Computed values

trigonal B3PAsSb in P3m1
functional: LDA
a-axis lattice constant: 3.414 Å
lattice parameter c: 8.381 Å
ρ_calc: 5.106 g cm⁻³
avg. NN distance r_NN: 2.024 Å
min. internuclear distance: 1.940 Å

orthorhombic SiO2 (silica) in Pna21, (010) facet, 10.6 Å slab
functional: GGA-PBEsol
avg. NN distance r_NN: 1.595 Å
height difference between the highest and lowest nuclei in the film: 9.465 Å
min. internuclear distance: 1.520 Å

cubic intermetallic Ti6Ir7Al16 in Fm-3m, Nb_{Ti} center, on 1 of 6 sublattice sites
functional: GGA-PBE
ΔE_sub: 0.02 eV

rhombohedral Nb2CAl in R-3m
functional: r²SCAN
a-axis lattice constant: 3.114 Å
lattice parameter c: 21.14 Å

monoclinic hafnium oxide in P21/c
functional: HSE06@PBE
theoretical smallest direct gap: 5.931 eV
lab value: smallest direct gap = 5.61 eV (monoclinic, powder, 300 K, diffuse reflectance)

trigonal Al2NP in P3m1
functional: PET-OMat-S (machine-learned potential)
mean atomic volume: 15.2 Å³/atom

PdPtSi in P-62m
functional: GGA-PBEsol
ΔH_f: -0.75 eV/atom

hexagonal Ca3Au3PSb2 in P-6, S_{Sb} center (next to 6 Au and 3 Ca), 16.7% S doping
functional: GGA-PBEsol
a-axis lattice constant: 7.251 Å
lattice parameter c: 4.296 Å
mean dopant-site bond length (CN = 9): 2.944 Å
per-atom volume change ΔV/V_0: -0.861 %

trigonal Zr3CN2 in P-3m1
functional: PET-OMAD-S (machine-learned potential)
lowest optical-branch frequency at the BZ center (negative for an imaginary mode): 137.3 cm-1

(10-10)-oriented hexagonal gallium nitride surface, 11.0 Å slab
functional: GGA-PBE
specific surface energy: 1.62 J/m2

tetragonal yttrium nickel silicide (YNi2Si2) in I4/mmm, (100) facet, 3.9 Å slab
functional: GGA-PBE
remark: doubtful: it includes the strain energy of another functional's geometry
specific surface energy: 1.79 J/m2

orthorhombic ordered Sn0.5Si0.25Ge0.25O2 in Pmmm
functional: SevenNet-0+D3(BJ) (machine-learned potential)
Θ_D (elastic): 623.0 K

orthorhombic ordered Sn0.5Si0.5O2 in Cmmm, V_{Si}[0] center, in-plane biaxial strain of +0.8%, (001)-oriented ({001} in the tetragonal setting), supercell size 24 atoms
functional: GGA-PBEsol
total spin moment m_s of the cell: 3.97 μB
maximum spin magnetic moment on a single atom: 0.490 μB

Mg2Zn2SnGe3O12 in R3
functional: MACE-MPA-0 (machine-learned potential)
ΔH_f: -1.97 eV/atom

trigonal intermetallic LiAg2 in P-3m1
functional: GGA-PBE
theoretical VBM–CBM gap: 0.00 eV

monoclinic ordered MgSe0.4Te0.6 in C2/m, Hg_{Mg} center (site 3 of 3), on 1 of 15 sublattice sites
functional: HSE
theoretical maximum bandgap in the neighbourhood of the Fermi energy: 0.621 eV
theoretical energy gap between occupied and unoccupied states: 0.621 eV